Simulation summary

Task: estimate the r²SCAN+rVV10 result for a neutral fluorine-site vacancy in KCdCO3F in P-6c2, no. 188 (42-atom supercell).
Answer: calculated largest gap near EF 2.255 eV and calculated occupied-unoccupied gap 0.507 eV
Experimentally, undoped KCdCO3F (P-6m2) has an optical gap of 5.11 eV (powder, diffuse reflectance).

Task: estimate the r²SCAN result for Sr2AlGeP in P21/m, no. 11.
Answer: calculated minimum direct energy gap 0.906 eV

Q: What does PBEsol give for the TaRh2(100) surface in Cmmm, no. 65 (d_slab = 3.9 Å)?
A: The electron work function is 4.78 eV.

Task: estimate the r²SCAN result for the Ca2Mn2P2N(010) surface in C2/m, no. 12 (d_slab = 5.5 Å).
Answer: DOS near EF (about ±0.2 eV) 0.382 states/eV per atom, near-EF spin polarization -13.38 % and largest on-site spin moment 2.664 μ_B

Task: estimate the LAK result for a neutral native boron interstitial in BaRh2B2 in I4/mmm, no. 139 (25-site supercell, all Δμ = 0 relative to the elemental phases) (remark: doubtful: it includes the strain energy of another functional's geometry).
Answer: defect formation energy 1.03 eV

Q: What does HSE06+D3 give for a 2D form of Sc2Se3 in P-3m1, no. 164 (number of layers: 1)?
A: The CBM depth below vacuum is 4.63 eV.

Q: What does HSE06 give for antimony-site arsenic (site 4 of 6) in In2GaAl3Sb6 in Pm, no. 6 (site fraction 1/24)?
A: The calculated largest gap near EF is 1.144 eV and the calculated occupied-unoccupied gap is 1.144 eV.

Task: estimate the HSE06 result for a neutral Sn vacancy in Hf5AlSn2 in C2/c (32-atom cell).
Answer: DOS near EF (about ±0.4 eV) 0.659 states/eV per atom

Task: estimate the HSE06 result for a neutral aluminum-site vacancy (site 2 of 3) in Ba2ZnGa3Al4 in P-4m2, no. 115 (30-atom supercell).
Answer: DOS near EF (about ±0.4 eV) 0.263 states/eV per atom

Q: What does vdW-DF2 give for a neutral B interstitial in Hf5TiN6 in R32 (48-atom cell, from the pure elements) (remark: doubtful: it includes the strain energy of another functional's geometry)?
A: The defect formation energy is 5.20 eV.

Q: What does MGGAC give for tantalum-site palladium in Ba2LaTaO6 in R-3, no. 148 (site fraction 1/4)?
A: The total spin magnetic moment of the cell is 1.001 μ_B and the largest on-site spin moment is 0.314 μ_B.

Task: estimate the SevenNet-l3i5 (machine-learned potential) result for Sc3AlTe6 in R-3, no. 148.
Answer: elastic stiffness constant C44 23.35 GPa, frequency of the highest optical mode at Γ in the computed cell 259.0 cm^-1, ΔH_mix relative to Sc2Te3 (R-3) and Al2Te3 (R-3) 12.33 meV/atom, Hill-averaged Poisson ratio 0.278, speed of sound (longitudinal, polycrystalline) 3.445 km s⁻¹ and transverse wave speed cT in a polycrystalline solid 1.909 km s⁻¹

Q: What does sX-LDA give for the (110) surface of Ag2SiAs2 in I-42d (14.4 Å film)?
A: The valence band maximum below the vacuum level is 5.34 eV.

Task: estimate the HSE06 result for a neutral silver-site vacancy (next to 6 Ag and 6 Al) in Ag4Al3 in Immm, no. 71 (35-atom cell, Ag-rich growth conditions) (remark: doubtful: it includes the strain energy of another functional's geometry).
Answer: defect formation energy 0.76 eV

Q: What does PBEsol+SOC give for strontium-site molybdenum in tetragonal SrCuO2 (site fraction 1/8) (remark: doubtful)?
A: The total spin magnetic moment of the cell is 1.858 μ_B.

Q: What does LDA give for a sheet of CdSn2O2Br2?
A: The CBM depth below vacuum is 3.72 eV.

Task: estimate the MS0 result for a neutral calcium-site vacancy in CaAl2Si2 in P63/mmc, no. 194 (30-site supercell, all Δμ = 0 relative to the elemental phases) (remark: doubtful: it includes the strain energy of another functional's geometry).
Answer: defect formation energy 3.00 eV

Q: What does r²SCAN give for Ni4Au3In2 in C2/m?
A: The calculated density is 13.14 g cm⁻³, the mean NN distance is 2.639 Å, the a-axis length is 8.024 Å, the lattice parameter b is 4.107 Å, the length of lattice vector c is 8.186 Å and the lattice parameter β (conventional cell) is 98.69 °.

Task: estimate the PBEsol+U result for Zn3NiO4 in Cmmm, no. 65 (remark: not the ground state).
Answer: magnetization M 0.25 Bohr magnetons per atom

Q: What does r²SCAN+rVV10 give for scandium-site iron in CrB-type ScSi (site fraction 1/14) (remark: doubtful: it includes the strain energy of another functional's geometry)?
A: The substitution energy is 2.73 eV.

Q: What does AM05 give for WTlO4 in Cmmm?
A: The V/N is 14.4 Å^3/atom.

Task: estimate the HSE06+D3(BJ) result for VPt2Se6 in P-31m, no. 162.
Answer: largest on-site spin moment 1.863 μ_B

Task: estimate the HSE06 result for RbNa2Bi in Pmmn, no. 59 (remark: doubtful: two programs disagree under PBEsol).
Answer: length of lattice vector c 7.731 Å

Q: What does PBEsol give for the Ba4SiCl4(010) surface in C2/m, no. 12 (d_slab = 9.3 Å)?
A: The specific surface energy is 0.41 J/m2.

Q: What does vdW-DF3-opt2 give for A15 Nb3Te?
A: The DOS near EF (about ±0.4 eV) is 0.530 states/eV per atom.

Q: What does HISS give for a (110) film of Ti5Ru3 (about 9 Å thick, with Fe for the outermost Ru)?
A: The DOS near EF (about ±0.2 eV) is 0.490 states/eV per atom.

Q: What does PBEsol give for neutral interstitial hydrogen in W3B in Cmcm, no. 63 (24-atom cell, B-rich growth conditions)?
A: The defect formation energy is -0.14 eV.

Task: estimate the PET-OMat-S (machine-learned potential) result for Cd2ZnHg3S5Te in P1, no. 1.
Answer: K0 50 GPa

Q: What does PBEsol give for neutral interstitial carbon in PdCoO2 delafossite (28-atom supercell)?
A: The DOS near EF (about ±0.4 eV) is 0.308 states/eV per atom.

Task: estimate the r²SCAN+rVV10 result for Co3Ga2Al in P4/mmm, no. 123.
Answer: calculated bandgap 0.00 eV

Task: estimate the r²SCAN result for gold-site lithium in TiRhPtAu in I-4m2, no. 119 (site fraction 1/8).
Answer: a-axis length 4.005 Å, length of lattice vector c 7.538 Å, avg. dopant–NN distance (12 neighbors) 2.723 Å and atomic volume change ΔΩ/Ω0 -0.945 %

Q: What does HSE06 give for the LaPdBi2(101) surface in P4/nmm, no. 129 (d_slab = 8.4 Å) (remark: doubtful: it includes the strain energy of another functional's geometry)?
A: The specific surface energy is 0.66 J/m2.